DFT results

Calculations on cadmium(II) telluride [P63/mmc] with MS0 yield a volume of 28.0 Å³ per atom. In experiments on CdTe (F-43m), the volume is 34.01 Å³/atom (diffraction).